Simulation summary

Within GGA-PBEsol, RbInS2 (R-3m, #166) is found to have an elastic Debye temperature θD of 264.2 K.
Ga3AlP2As2 (Amm2, #38) was studied in r²SCAN, where its lowest optical-branch frequency at the BZ center (negative for an imaginary mode) equals 66.81 1/cm, its average κL at 300 K equals 37.67 W m⁻¹ K⁻¹ and its directionally averaged lattice thermal conductivity at 300 K without isotope scattering equals 38.64 W m⁻¹ K⁻¹.
Within SCAN+rVV10, germanium ditelluride (I4/mmm, #139) (remark: doubtful) is found to have a mean density of states in a window of roughly ±0.2 eV centred on EF of 0.398 states/eV per atom.
Sn3WSSe7 (Pm, #6) was studied in LDA (remark: doubtful: it includes the strain energy of another functional's geometry), where its formation energy equals -0.3 eV atom⁻¹.
Within r²SCAN, Sb2Al3P5 (I-4m2, #119) (pressurized to 3 GPa) is found to have an average volume per atom of 23 A^3/atom.
tantalum phosphide (I4_1md, #109) ((001)-plane biaxial strain: +1.6%) was studied in LDA, where its calculated E_gap equals 0.0 eV. Measurements on unstrained TaP (I41md) find a band gap of 0 eV (metallic, no gap).
RbNaTeCl6 (P312) was studied in GGA-PBEsol, where its C33 equals 11.76 GPa, its C44 equals 5.92 GPa, its Poisson's ratio from the Hill-averaged bulk and shear moduli equals 0.342, its longitudinal sound velocity vl (polycrystalline) equals 2.545 km/s, its transverse acoustic velocity vT in polycrystalline form equals 1.249 km/s and its elastic Debye temperature θD equals 130.2 K.
Within r²SCAN, CuAuSn (P4/nmm) is found to have a formation energy of 0.0 eV atom⁻¹.
Cu2ZnHfSe4 (I-4, #82) was studied in r²SCAN (remark: doubtful), where its hole effective mass (harmonic mean over directions) equals 0.764 mₑ.
CaBi (P6_3/mmc, #194) (+1.6% equibiaxial strain in (0001), other strain components zero) was studied in r2SCAN+SOC, where its mean density of states in a window of roughly ±0.2 eV centred on EF equals 0.323 states/eV per atom, its average band velocity magnitude at EF equals 7.539 10⁵ m/s and its mean biaxial stress (tension positive) equals 1.276 GPa.
Y5AlN6 (Cmmm, #65) (at the lattice parameters of Sc5AlN6) was studied in PET-OMat-S (machine-learned potential) (remark: without LO-TO splitting), where its top zone-centre optical mode equals 729 1/cm.
Cd5S3Se2 (I-4m2) (-2% uniaxial strain along [001]) was studied in HSE06, where its average volume per atom equals 27 A^3/atom.
Within r²SCAN, Heusler LuPd2Sn ([001], [110] shear strain component = +1.5%) is found to have an electrical resistivity at 300 K of 43 μΩ cm. When unstrained LuPd2Sn (Fm-3m) is measured, the resistivity is 64.4 μΩ cm (polycrystal, 300 K, ac van der Pauw four-probe).
MgScPtAu (F-43m, #216) was studied in LDA, where its average volume per atom equals 17 A^3/atom.
Within LDA, Pt3Ni2 (C2/m, #12) (at the lattice parameters of Rh3Ni2) is found to have a net magnetic moment μ of 0.0 μB per atom.
Within HSE06, LuH2S2Cl (P2_1/m, #11) (remark: without LO-TO splitting) is found to have a top zone-centre optical mode of 2710 1/cm.
InGa4PAs4 (R3m) was studied in GGA-PBEsol, where its lowest optical-branch frequency at the BZ center (negative for an imaginary mode) equals 36.95 1/cm.
In2PbI5Cl (P1, #1) was studied in LDA (remark: doubtful: it includes the strain energy of another functional's geometry), where its formation energy equals -0.9 eV atom⁻¹.
Within LDA, vanadium disulfide (P6_3mc, #186) (remark: not the ground state; doubtful) is found to have an average volume per atom of 16 A^3/atom.
La2RhAuC (P4/mmm, #123) was studied in PET-MAD-S 1.6 (machine-learned potential), where its bulk modulus K equals 101 GPa.
Within HSE06, CdSe (R3m) (-1% uniaxial strain along [1-100]) is found to have a mean lateral strain ε_lat of 0.347 %.
Sc3LiAl2 (P4/mmm, #123) was studied in GGA-PBEsol, where its calculated E_gap equals 0.0 eV.
NiPt3Si8 (Pm-3m) was studied in r²SCAN, where its lowest optical-branch frequency at the BZ center (negative for an imaginary mode) equals 80.69 1/cm.
cubic perovskite strontium metasilicate was studied in RPA@r2SCAN, where its formation energy equals -3.1 eV atom⁻¹. Measurements on SrSiO3 (C2/c) find a formation enthalpy of -1633.9 kJ/mol (298 K).
Within HSE06, K2CuIrH6 (P-3m1, #164) ((0001)-plane biaxial strain: +0.5%) is found to have a calculated lowest direct band-gap energy E_dir of 3.237 eV, an E_strained − E_unstrained of 0.123 meV per atom and a mean biaxial stress (tension positive) of 0.260 GPa.
Within GGA-PBEsol, barium molybdate (P2_1/m, #11) is found to have a bulk modulus K of 39 GPa. Experimentally, BaMoO4 (scheelite, I41/a) has a bulk modulus of 56 GPa (high-pressure synchrotron powder X-ray diffraction).
Within r²SCAN, NaKPdH2 (I4mm, #107) is found to have a hole effective mass (harmonic mean over directions) of 0.529 mₑ.
Within r²SCAN, Ca2Mn3As2O2 (I-4m2, #119) is found to have a formation energy of -1.7 eV atom⁻¹.
Within GGA-PBEsol, Cs3Au2Br (P4/mmm) is found to have an average volume per atom of 37 A^3/atom.
Hf2TiS5Se (Cm, #8) was studied in HSE06+D3(BJ), where its calculated E_gap equals 1.0 eV.
Within LDA, BiInSb2S6 (R3m, #160) (remark: doubtful: the gap is so narrow that the bands may be inverted) is found to have a conduction-band effective mass of 0.22 mₑ.
In2Ga2P3As (R3m, #160) (at the lattice parameters of In2Ga2P3Sb) was studied in HSE12s, where its calculated lowest direct band-gap energy E_dir equals 1.009 eV.